Computed values

| Crystal | Symmetry | observed | Method | Cell volume per atom [Å^3/atom] |
|---|---|---|---|---|
| SrSn₂As₂ | R3̄m | volume = 27.27 Å³/atom (diffraction) | optB88-vdW | 29.8 |